First-principles data

chromium disulfide (CrS2), free-standing 2D crystal; HSEsol; electron affinity: 4.9 eV
AlCo3 (P-6m2); MACE-MPA-0 (machine-learned potential); formation energy: -0.1 eV/atom
high-temperature clinoenstatite (MgSiO3) (C2/c); PBE; shortest distance from Mg to another atom: 2.031 Å
bcc molybdenum; LDA; density of states within about 0.2 eV of the Fermi level: 0.639 states/eV per atom; mean Fermi velocity: 7.813 10⁵ m/s
Sr2CP2Cl2 (#12), -3% biaxial strain in the (001) plane, other dimensions held; PBE; mean distance to the nearest neighbour: 2.359 Å; shortest distance from P to its first shell of neighbours: 1.640 Å; longest distance from P to its first shell of neighbours: 1.640 Å
B3Sb2As (#44); LDA; volume: 16 Å³/atom
PtSe2, sheet; PBEsol; ionization potential: 5.7 eV
In4B3P7 (R3m); PBE; volume: 20 Å³/atom
Sc4Mn3Fe5 (P63/mmc); PBE; volume: 14 Å³/atom
Ba2AlVO6 (P4/mmm); PBE; volume: 12 Å³/atom
1T-SnSSe, at 3 GPa; GW (G0W0@PBE); calculated band gap: 1.0 eV [measured: SnSSe (alloy, P-3m1): band gap = 1.59 eV (nanostructure, diffuse reflectance)]
TiNbMo2 (#44); rev-vdW-DF2; volume: 16 Å³/atom